Simulation summary

Formula	Symmetry	Case	Functional	Remark	Result	expt.
Co3Mn4Pt	Im-3m	-	PET-OMat-S (machine-learned potential)	-	heat of formation -0.11 eV atom⁻¹	-
Al5Ga2N7	R3m	-	DFT-PBEsol	-	transverse sound velocity v_t of the polycrystalline aggregate 5.275 km/s; θ_D from the mean sound velocity 790.8 K	-
BiLi2Rb4Sb	Amm2	+3% uniaxial strain along [001], other dimensions held	DFT (r2SCAN)	-	min. optical phonon freq. at Γ (imag. as negative) 41.42 1/cm	-
ScNi2Al	P4/mmm	-	mBEEF	-	calculated E_g 0.00 eV	-
In5Pd2Sr	Immm	-	MACE-MPA-0 (machine-learned potential)	-	G_Hill 19.86 GPa; E_VRH 52.98 GPa; ν_H 0.334; longitudinal wave speed c_L in a polycrystal 3.273 km/s; transverse sound velocity v_t of the polycrystalline aggregate 1.634 km/s; θ_D from the mean sound velocity 188.1 K	-
Cu3Pd	R-3m	-	DFT (r2SCAN)	without LO-TO splitting	highest optical phonon frequency at Γ 260 1/cm	-
Fe3Ge2Sn	P6/mmm	-1% uniaxial strain along [11-20]	DFT (r2SCAN)	-	min. optical phonon freq. at Γ (imag. as negative) 67.83 1/cm	-
Ba2CaSnSe2S2	P2/m	-	PBEsol+D3(BJ)	-	calculated E_g 1.46 eV	-
CsCl-type CsI	Pm-3m	-	DFT-PBEsol	-	G_Hill 7.89 GPa; E_VRH 19.62 GPa; elastic stiffness coefficient c11 24.81 GPa; elastic stiffness coefficient c12 6.70 GPa; elastic stiffness coefficient c44 7.20 GPa	shear modulus 7.1 GPa (cubic, polycrystal, 293 K), Young's modulus 18 GPa (cubic, 293 K, polycrystal average from single-crystal data), C11 24.5 GPa (CsCl type, single crystal, 298 K), C12 7.93 GPa (single crystal, 4.2 K), C44 6.2 GPa (single crystal, 298 K, adiabatic)
Cs2NaTaSe4	I-42m	-	DFT (r2SCAN)	-	calculated E_g 2.43 eV	-
magnesium aluminate	Cmcm	-	DFT (LDA)	-	calculated smallest direct gap 5.202 eV	-
B3Ba4N6Na	Im-3m	-	hybrid DFT (HSE06)	-	calculated smallest direct gap 3.679 eV	-
TiNbZn2	P4/mmm	-2% uniaxial strain along [100]	DFT (r2SCAN)	without LO-TO splitting	highest optical phonon frequency at Γ 299 1/cm	-
As2La3Sb	P-3m1	-	MACE-MPA-0 (machine-learned potential)	-	elastic stiffness coefficient c44 48.58 GPa; ν_H 0.232; longitudinal wave speed c_L in a polycrystal 4.217 km/s; transverse sound velocity v_t of the polycrystalline aggregate 2.490 km/s; θ_D from the mean sound velocity 259.9 K	-
potassium bifluoride	R-3m	-	DFT (r2SCAN)	-	calculated smallest direct gap 7.474 eV	-
AsBi2Ca4Mg2Sb	Cm	-	DFT-PBEsol	-	calculated smallest direct gap 0.570 eV	-
Cu2InSiSr2	P4mm	-	PET-OMat-S (machine-learned potential)	-	min. optical phonon freq. at Γ (imag. as negative) 24.49 1/cm	-
At3Cd	C2	-	DFT (r2SCAN)	-	direction-averaged hole mass m_h (harmonic mean) 1.221 mₑ; G_Hill 3.49 GPa; E_VRH 8.69 GPa; ν_H 0.244; longitudinal wave speed c_L in a polycrystal 1.274 km/s	-
Nb4Ni	C2/m	-	hybrid DFT (HSE06)	-	min. optical phonon freq. at Γ (imag. as negative) 99.35 1/cm	-
vanadium pentasulfide	P21/m	+0.5% biaxial strain in the (001) plane	rVV10	-	strain-induced change in total energy 0.255 meV per atom; mean biaxial stress (tension positive) 0.428 GPa	-
Mg2ScTaO6	R3	+1.5% biaxial strain in the (0001) plane	HSEsol	-	calculated smallest direct gap 6.107 eV	-
BaLi2Na2P2	R-3m	-	SG4	-	G_Hill 26.84 GPa; E_VRH 64.37 GPa; elastic stiffness coefficient c11 78.87 GPa; elastic stiffness coefficient c12 17.59 GPa; elastic stiffness coefficient c13 17.53 GPa	-
nickel diantimonide	Fm-3m	-	optB88-vdW	without LO-TO splitting	highest optical phonon frequency at Γ 123 1/cm	-
L12 AuNi3	-	on the lattice of AuCu3	DFT (r2SCAN)	-	mean distance to the closest neighbouring atom 2.641 angstrom; mean Ni-site bond distance (CN = 12) 2.641 angstrom	-
potassium metaborate	I-42d	-	MACE-MPA-0 (machine-learned potential)	-	heat of formation -2.19 eV atom⁻¹	KBO2 (R-3c): formation enthalpy -981.6 kJ/mol, or -2.543 eV/atom (298.15 K)
HgO5Zn4	I4/m	-	DFT-PBEsol	without LO-TO splitting	highest optical phonon frequency at Γ 542 1/cm	-
Be2CdS4Zn	Pm	on the lattice of Be2ZnCdSe4	DFT (r2SCAN)	-	mean distance to the closest neighbouring atom 2.278 angstrom; mean radius of the first coordination shell around the sulfur site 2.386 angstrom	-
F4Rb2Ta	I4/mmm	on the lattice of Rb2VF4	HISS	-	calculated E_g 0.00 eV	-
As2Ni2Sr	I4/mmm	-1.5% biaxial strain in the (100) plane	optB88-vdW	without LO-TO splitting	highest optical phonon frequency at Γ 239 1/cm	-
N2V3	R-3c	-	rSCAN	-	heat of formation -1.20 eV atom⁻¹	-
AuCrS2	R-3m	+2% biaxial strain in the (10-10) plane	r2SCAN50	-	atomic volume 19.8 Å^3/atom	unstrained AuCrS2 (R3m): volume 18.78 Å³/atom (diffraction)
CsLiSe2Zn	I-4m2	on the lattice of CsLiZnS2	r2SCAN+D3(BJ)	without LO-TO splitting	highest optical phonon frequency at Γ 422 1/cm	-